First-principles data

Within AM05, Mg3CdO4 (space group Pm-3m) (-0.5% biaxial strain in the (111) plane) (remark: doubtful) is found to have a hole effective mass (harmonic mean over directions) of 0.722 m0.
AlB2-type vanadium diboride (space group No. 191) (-1.6% uniaxial strain along [1-100]) was studied in PBEsol, where its mean atomic volume equals 7.6 Å³ per atom. Measurements on unstrained VB2 (P6/mmm) find a volume of 7.93 Å³/atom (295 K, diffraction).
Within PBE, SnSi5 (space group P3m1) (-0.5% biaxial strain in the (0001) plane) is found to have a cell parameter a of 3.982 Å, a c-axis length of 9.868 Å, a mass per unit volume of 3.175 g/cm^3, a mean nearest-neighbor separation of 2.398 Å, a shortest Sn–X distance (X in the first shell) of 2.521 Å and a longest Sn bond length in the first coordination shell of 2.617 Å.
InGaAl2AsSb3 (space group No. 6) (+2% uniaxial strain along [010]) was studied in PBEsol, where its elastic strain energy equals 2.513 meV/atom and its σ_uniaxial (tensile > 0) equals 1.408 GPa.
Zn7S6Se (space group Imm2) (-1% biaxial strain in the (001) plane) was studied in r²SCAN, where its mean atomic volume equals 19.8 Å³ per atom.
Within PBE, CuMnO2 (space group P-1) (+3% uniaxial strain along [001], other dimensions held) (remark: doubtful) is found to have a hole effective mass (harmonic mean over directions) of 2.191 m0.
Within PBE, WCr7N8 (space group No. 156) is found to have a mean density of states in a window of roughly ±0.4 eV centred on EF of 0.650 states/eV per atom.
GeSi4C5 (space group No. 119) was studied in GFN1-xTB (tight binding), where its B0 equals 197 GPa.
Within mBJ, SnGeS4 (space group I-4) (+2.4% uniaxial strain along [100]) is found to have an effective mass of electrons of 0.57 m0.
Within PBEsol, cubic perovskite BaFeO3 (+1% biaxial strain in the (001) plane, other dimensions held) is found to have a mean density of states in a window of roughly ±0.2 eV centred on EF of 0.217 states/eV per atom, an electron spin polarization in an energy window around EF of -12.20 %, a max. atomic spin moment ms of 2.768 μB, an elastic strain energy of 2.727 meV/atom and a half-trace of the in-plane stress tensor (compression negative) of 3.446 GPa.
Within PBE, Y2CrNi5 (space group No. 160) is found to have a max. atomic spin moment ms of 2.760 μB.
Within PBE+D3(BJ), W4S5Se3 (space group No. 6) (Pm order with 18% unlike pairs) is found to have a mass per unit volume of 8.572 g/cm^3, a mean nearest-neighbor separation of 2.439 Å, a cell parameter a of 5.536 Å, a lattice parameter b of 3.198 Å, a c-axis length of 12.39 Å and a conventional unit cell angle β of 90.02 deg.
zirconium(III) nitride (space group No. 194) (+0.8% biaxial strain in the (0001) plane) was studied in WC (remark: doubtful), where its average Fermi velocity equals 4.687 10⁵ m/s.
Within LDA, 2H-tungsten(IV) telluride (remark: without LO-TO splitting) is found to have an ω_max(Γ) of 249 cm-1.
PtNi3GeSi3 (space group Pm) was studied in PBE, where its mean density of states in a window of roughly ±0.2 eV centred on EF equals 0.329 states/eV per atom.
Within LDA, ScGaAlInO6 (space group R3) (+1.5% uniaxial strain along [0001], other dimensions held) is found to have a calculated direct gap Eg,dir of 3.210 eV.